Task: estimate the HSE06 on r2SCAN geometries result for an In atom (neighbours O at 2.04, 2.05, 2.11, 2.20 and 2.36 Å; nearest metal Zn at 3.06 Å; 4.36 Å from the defect) at interstitial H (charge 0; as H on metal; nearest metals Zn at 1.8 Å, In at 2.1 Å, In at 2.7 Å, Ga at 3.2 Å and In at 3.5 Å) in amorphous InGaZnO4 quenched at 270 K/ps (remark: a learned potential made the glass; the structure isn't a minimum in HSE06; this form is never the stable one in HSE06).
Answer: s-projected atomic spin population (PAW sphere) -0.001 electrons, p spin population ρp inside the atom's PAW sphere 0.000 electrons and d contribution to the atomic spin moment inside the PAW sphere 0.000 electrons

Task: estimate the r2SCAN meta-GGA result for a Ga atom (bonded to 4 O; 3.93 Å from the defect) at an O vacancy holding two H (charge 0; as two H on metals; the missing O was bonded to 3 Ga; nearest metals Ga at 2.0 Å, Ga at 2.0 Å, Ga at 2.5 Å, Ga at 3.2 Å and Ga at 3.6 Å) in amorphous In-Ga-O with In:Ga = 1:5 (remark: such values missed their lab check; a learned potential made the glass).
Answer: ⁷¹Ga quadrupolar coupling constant C_Q -13.9 MHz and quadrupolar asymmetry parameter ηQ 0.73

Task: estimate the r2SCAN meta-GGA result for the (21-32) twin in hcp Re (remark: not checked against measurements).
Answer: separation work with plain, relaxed crystal surfaces as the final state 5.96 J/m^2 and ideal work of cleavage of the bulk crystal on the GB planes 7.46 J/m^2

Task: estimate the optB88-vdW//rev-vdW-DF2 result for *TiH(NH) → *Ti(NH) + *H on the N/Ti-terminated TiN(100) facet (remark: this method puts whole depositions too far uphill).
Answer: ΔE_rxn (species adsorbed separately) 1.17 eV

Task: estimate the r2SCAN+rVV10 on rescaled rev-vdW-DF2 geometries result for O substituting for one Si atom at a depth of 5.3 Å in Si-terminated ZrSi2(021) (axes c < a < b, O relaxes off the site) (remark: the same calculation in rev-vdW-DF2 missed its lab check on pure metals).
Answer: reaction energy for substituting O for Si, consuming H2O(g) and releasing H2(g) and Si(s) 1.89 eV

When Ti2N (P42/mnm) is measured, a = 4.945, c = 3.034 Å (database).
Q: What does r2SCAN meta-GGA give for ε-Ti2N (P42/mnm)?
A: The lattice parameter a is 4.935 Å and the lattice parameter c is 3.023 Å.

Task: estimate the DFT (PBEsol) result for monoclinic (P21/c) HfO2 with Lu on 12.5% of the cation sites and Ta on 12.5% of the cation sites (stress-free, one quasi-random Hf24Lu4Ta4O64 cell) (remark: not checked against measurements).
Answer: theoretical VBM–CBM gap (counting any defect levels) 3.35 eV

Q: What does transition-state theory on optB88-vdW//r2SCAN+rVV10 give for the reaction [O]* + HfCp(NMe2)3 → NMe2* + [O]Hf(C5H5)(NMe2)2 (HfCp(NMe2)3 = (cyclopentadienyl)tris(dimethylamido)hafnium) at a full inhibitor layer of butanoic acid (bound by nPrCOOH → C4H7O* + O* + ½ H2; 4.0 per nm²) on clean W(110) surface (1.48 nm² slab cell, gas phase at 10 Pa) (remark: not checked against measurements; from a constrained structure, not a true saddle; with estimated vibrations)?
A: The common logarithm of the forward reaction rate coefficient (per second, from the adsorbed state) at 250 °C is -30.9.